Simulation summary

1. Fe3Y [R-3m]: r2SCAN lattice parameter a 5.189 angstrom, lattice constant c 24.343 angstrom [experiment: a = 5.133, c = 24.6 Å (PuNi3 type)]
2. CrC6O6 [Pnma]: PBE lattice parameter a 12.712 angstrom, lattice parameter b 11.827 angstrom, lattice constant c 6.806 angstrom [experiment: a = 11.769, b = 11.092, c = 6.332 Å (diffraction, on the paper's own axes)]
3. cubic FeGe: HSE06+D3 lattice parameter a 4.721 angstrom [experiment: a = 4.7 Å (B20)]
4. Th3Si2 [P4/mbm]: BLYP lattice parameter a 7.980 angstrom, lattice constant c 4.254 angstrom [experiment: a = 7.835, c = 4.154 Å (diffraction)]
5. CrB-type ScSi [Cmcm]: vdW-DF2 lattice parameter a 4.061 angstrom, lattice parameter b 10.011 angstrom, lattice constant c 3.721 angstrom [experiment: a = 3.988, b = 9.882, c = 3.659 Å (powder, experimental cell quoted from ICSD 42946, on the paper's own axes)]
6. AuCu3-type In3Yb: LDA lattice parameter a 4.490 angstrom [experiment: a = 4.611 Å (diffraction)]
7. AlI3 [P2_1/c]: optB86b-vdW lattice parameter a 9.565 angstrom, lattice parameter b 6.012 angstrom, lattice constant c 11.863 angstrom, β angle 107.90 deg
8. CsCl-type GaRh: r2SCAN lattice parameter a 3.004 angstrom [experiment: a = 3.01 Å (CsCl type)]